Simulation summary

CsDyCdSe3 (Cmcm); r²SCAN+rVV10 (remark: without LO-TO splitting); highest Γ-point phonon frequency 213 cm^-1
Sr2ScAlO5 (Cmc21); r²SCAN (remark: without LO-TO splitting); highest Γ-point phonon frequency 812 cm^-1
Bi2TeO6 (Cmce); r²SCAN (remark: has imaginary modes; without LO-TO splitting); highest Γ-point phonon frequency 810 cm^-1
MnCrTiO6 (P42nm); r²SCAN+U (remark: has imaginary modes; without LO-TO splitting); highest Γ-point phonon frequency 798 cm^-1
YSeF (P21/m); r²SCAN (remark: without LO-TO splitting); highest Γ-point phonon frequency 470 cm^-1
Cs2SnS3 (C2/m); r²SCAN+rVV10 (remark: without LO-TO splitting); highest Γ-point phonon frequency 389 cm^-1
Cs2RbBiF6 (Fm-3m); r²SCAN (remark: has imaginary modes; without LO-TO splitting); highest Γ-point phonon frequency 469 cm^-1
PtRu2O6 (P-3m1); r²SCAN (remark: without LO-TO splitting); highest Γ-point phonon frequency 735 cm^-1
Ba2TiVS6 (P-3m1); r²SCAN (remark: has imaginary modes; without LO-TO splitting); highest Γ-point phonon frequency 372 cm^-1
Hf3Ge (P42/n); r²SCAN (remark: without LO-TO splitting); highest Γ-point phonon frequency 229 cm^-1
GaMoF6 (R-3); r²SCAN+U (remark: without LO-TO splitting); highest Γ-point phonon frequency 635 cm^-1
PtSi2 (Pnnm); r²SCAN (remark: without LO-TO splitting); highest Γ-point phonon frequency 454 cm^-1
AgAuAl2Te4 (I-4); r²SCAN+rVV10 (remark: without LO-TO splitting); highest Γ-point phonon frequency 317 cm^-1
Sc2Si3 (Fdd2); r²SCAN (remark: without LO-TO splitting); highest Γ-point phonon frequency 384 cm^-1
CaFeAsF (P4/nmm); r²SCAN (remark: without LO-TO splitting); highest Γ-point phonon frequency 330 cm^-1
HgBeTe2 (Cm); r²SCAN+rVV10 (remark: without LO-TO splitting); highest Γ-point phonon frequency 455 cm^-1
LiMnO4·3H2O (P63mc); r²SCAN+rVV10 (remark: without LO-TO splitting); highest Γ-point phonon frequency 3639 cm^-1
SrRhRuO6 (P312); r²SCAN (remark: without LO-TO splitting); highest Γ-point phonon frequency 654 cm^-1
Ag2CdSiSe4 (I-42m); r²SCAN+rVV10 (remark: without LO-TO splitting); highest Γ-point phonon frequency 412 cm^-1
CdAlAsSe (R3m); r²SCAN+rVV10 (remark: without LO-TO splitting); highest Γ-point phonon frequency 347 cm^-1
ZnNi2O4 (I41/a); r²SCAN+U (remark: without LO-TO splitting); highest Γ-point phonon frequency 668 cm^-1
KIO3 (R3c); r²SCAN (remark: without LO-TO splitting); highest Γ-point phonon frequency 795 cm^-1
scheelite-type AgTcO4; r²SCAN (remark: without LO-TO splitting); highest Γ-point phonon frequency 896 cm^-1
SnTe2Se6 (C2/m); r²SCAN+rVV10 (remark: without LO-TO splitting); highest Γ-point phonon frequency 237 cm^-1
CsVOF4 (Pnma); r²SCAN (remark: has imaginary modes; without LO-TO splitting); highest Γ-point phonon frequency 1064 cm^-1 [experimental value: highest zone-centre phonon 1031 cm⁻¹ (Raman)]
Rb2K2BeAs2 (R-3m); r²SCAN+rVV10 (remark: without LO-TO splitting); highest Γ-point phonon frequency 797 cm^-1
Ruddlesden–Popper antiperovskite Li7O2Br3; r²SCAN (remark: without LO-TO splitting); highest Γ-point phonon frequency 597 cm^-1
Cs2NaVCl6 (Fm-3m); r²SCAN+U+rVV10 (remark: without LO-TO splitting); highest Γ-point phonon frequency 309 cm^-1
Zn3WN4 (I-42m); r²SCAN (remark: without LO-TO splitting); highest Γ-point phonon frequency 888 cm^-1
Fe(H2PO4)3 (R-3c); r²SCAN+U (remark: has imaginary modes; without LO-TO splitting); highest Γ-point phonon frequency 3640 cm^-1
CsAuF4 (Immm); r²SCAN (remark: without LO-TO splitting); highest Γ-point phonon frequency 586 cm^-1
BaTaF7 (Pa-3); r²SCAN (remark: without LO-TO splitting); highest Γ-point phonon frequency 649 cm^-1